At the HISS level, SnGe5Se5Te in P3m1 shows a calculated energy band gap of 0.64 eV. Experiment gives YVO4 (I41/amd) a band gap of 3.7 eV (host lattice of activated phosphor). According to HSEsol, scheelite-type YVO4 in I41/a has a calculated energy band gap of 4.28 eV. According to HSE06, MoPtRhTa in Pmmm has a calculated energy band gap of 0.00 eV. Experimentally, GeIr (phase not stated) has a band gap of 0 eV (a metal, no gap). At the HISS level, GeIr in P213 shows a calculated energy band gap of 0.00 eV. At the HSE06 level, Al3Cu2Mg in P4/mmm shows a calculated energy band gap of 0.00 eV. Experimentally, AgGaS2 (chalcopyrite, I-42d) has a band gap of 2.73 eV (300 K). At the PBEsol level, AGS (AgGaS2) in C2/m (remark: doubtful: it relaxed to a cell whose proportions differ from the given one's by over 8%) shows a calculated energy band gap of 0.76 eV. At the PBEsol+DMFT level, NiScZnZr in P4mm shows a calculated energy band gap of 0.00 eV. According to LDA, Sc2IrAg in P4/mmm has a calculated energy band gap of 0.00 eV. According to HSEsol, PbSe2Sr in P4/mmm has a calculated energy band gap of 1.25 eV. At the HSE06 level, Ba2LaO6Ru in R-3 (+2% uniaxial strain along [11-20], other dimensions held) (remark: not the ground state) shows a calculated energy band gap of 2.21 eV. According to DD-PBE0, H6Li2OS3 in Cm has a calculated energy band gap of 6.28 eV. At the PBEsol+D3(BJ) level, InGa2AlO6 in R-3 (+0.75% biaxial strain in the (0001) plane) shows a calculated energy band gap of 2.52 eV. In experiments on CuGaS0.5Se1.5 (alloy, I-42d), the band gap is 1.87 eV (experimental value quoted from Samanta). At the HSE06 level, Cu2Ga2SSe3 in C2 shows a calculated energy band gap of 1.55 eV. According to HSEsol, RuTaVW in P4mm has a calculated energy band gap of 0.00 eV. At the LDA (VWN) level, Ga3N6Sc2Y in P-3m1 shows a calculated energy band gap of 0.29 eV. At the DD-RSH-CAM level, AlCuTe4Zn2 in I-42m shows a calculated energy band gap of 2.44 eV.